DFT results

crystal; symmetry; system; theory; remark; result; lab value
UPTe; I4/mmm, tetragonal; -; PBEsol+SOC; doubtful; magnetic moment per atom 0.34 μB/atom; saturation moment per atom = 0.4567 μB (5 K, spontaneous moment from easy-axis magnetisation)
Hf2Sn3S4Se6; P3m1, trigonal; +1.5% (0001) biaxial strain, out-of-plane dimension fixed; DFT-LDA; -; mh* (harmonic average over directions) 0.272 m0; -
diiron boride; I4/mcm, tetragonal; -; DFT (PBEsol); -; volume per atom 8.6 Å3/atom; volume = 9.24 Å³/atom (diffraction)
Ti3SnO8; Immm; -; r2SCAN meta-GGA; -; volume per atom 10.8 Å3/atom; -
molybdenum rhenium sulfide Mo3ReS8; P-6m2, hexagonal; -; rev-vdW-DF2; -; volume per atom 17.7 Å3/atom; -
potassium samarium selenide KSmSe2; R-3m, rhombohedral; +2% uniaxial strain parallel to [11-20]; HSE06 hybrid DFT; -; maximum local spin moment 4.977 μ_B; -
Ti2NbSn intermetallic; Cmcm, orthorhombic; -; MACE-MPA-0 (machine-learned potential); -; E_f -0.32 eV/atom; -
silicon tetrafluoride; C2/c, monoclinic; -; HSE06+D3(BJ); -; volume per atom 15.0 Å3/atom; SiF4 (I-43m): volume = 15.83 Å³/atom (diffraction)
Ta2TiWCo8; P-4m2; at 6 GPa; r2SCAN meta-GGA; -; "reflectance R at λ = 589 nm 59.95 %; n(589 nm) 3.246; absorption index k at 589 nm 3.793; n(193 nm) 1.302; absorption index k at 193 nm 2.374"; -
Hf2N2BrI; Pmm2; -; DFT-LDA; -; computed min. direct gap 1.582 eV; -
niobium tin selenide NbSnSe4; -; nanosheet, under an in-plane biaxial strain of +3%; WC; -; density of states within about 0.2 eV of the Fermi energy 0.528 states/eV per atom; -
sodium actinium iron oxide NaAc2FeO6; Fm-3m, cubic; -; r²SCAN+rVV10; "not the ground state; doubtful"; mh* (harmonic average over directions) 2.426 m0; -